Simulation summary

compound; symmetry; system; functional; remark; ω_max(Γ) [cm^-1]; experiment
hexagonal Ni3Sn; -; ε_[1-100] = -1.2%, uniaxial; PBEsol; without LO-TO splitting; 273; -
Ta3AlC2; P63/mmc; under 8 GPa; PBEsol; without LO-TO splitting; 736; -
ScZr2Al; I4/mmm; -; PET-MAD-S 1.6 (machine-learned potential); without LO-TO splitting; 255; -
LaAgZnGa2; I-4m2; -; HSEsol; without LO-TO splitting; 230; -
AuHg2GaS4; I-42m; -; PBEsol; without LO-TO splitting; 319; -
Hf2TaWC4; I4/mmm; -; PET-OMat-S (machine-learned potential); without LO-TO splitting; 683; -
CuAl2-type RhZr2; -; -; PBEsol; without LO-TO splitting; 207; -
ZnSiSb2; I-42d; +1% biaxial strain parallel to (100); r²SCAN; without LO-TO splitting; 337; -
MnNi3Ga2; P-3m1; +1.5% biaxial strain parallel to (0001); SevenNet-0 (machine-learned potential); without LO-TO splitting; 233; -
InAl3P3Bi; P3m1; under 4.5 GPa; PET-MAD-S 1.6 (machine-learned potential); without LO-TO splitting; 475; -
Tl2Se; P-3m1; -; HSE03; without LO-TO splitting; 108; -
C2HgN2S2; C2/m; under 0.5 GPa; optPBE-vdW; without LO-TO splitting; 2102; C2HgN2S2 (C2/m) at ambient pressure: highest zone-centre phonon 2112 cm⁻¹ (Raman spectroscopy)
BaAuSi; Pmma; -; PET-OMAD-S (machine-learned potential); without LO-TO splitting; 394; -
CuBC4N4; P-43m; -; r²SCAN; without LO-TO splitting; 2344; -
OsPSb; Pmn21; -; PET-OMat-S+D3(BJ) (machine-learned potential); without LO-TO splitting; 472; -
NbFeNiSi2; I-4m2; -; MACE-MPA-0 (machine-learned potential); without LO-TO splitting; 506; -
BaHgAsH; P4/nmm; -1% biaxial strain parallel to (001); PBEsol; without LO-TO splitting; 776; -
YCd2AsO6; R3; -; r²SCAN; without LO-TO splitting; 739; -
trigonal Cs3Bi2Cl9; -; -; PBEsol; without LO-TO splitting; 282; -
Ti2Sn; I4/mmm; +3.6% shear strain between [001] and [100]; rev-vdW-DF2; without LO-TO splitting; 257; -
PbMnF6; R-3; -; HSE06; without LO-TO splitting; 615; -
BaPdO3; P63mc; +2.4% uniaxial strain along [11-20]; PBEsol; without LO-TO splitting; 599; -
SiC; Cmmm; at 3 GPa; LDA; "doubtful: the k-mesh, or the interpolation on it, may be too coarse; without LO-TO splitting"; 1469; SiC (3-layer polytype, F-43m) at ambient pressure: highest zone-centre phonon 795 cm⁻¹ (Raman)
La2Sc2InN5; R3m; -; PET-OMat-S (machine-learned potential); without LO-TO splitting; 542; -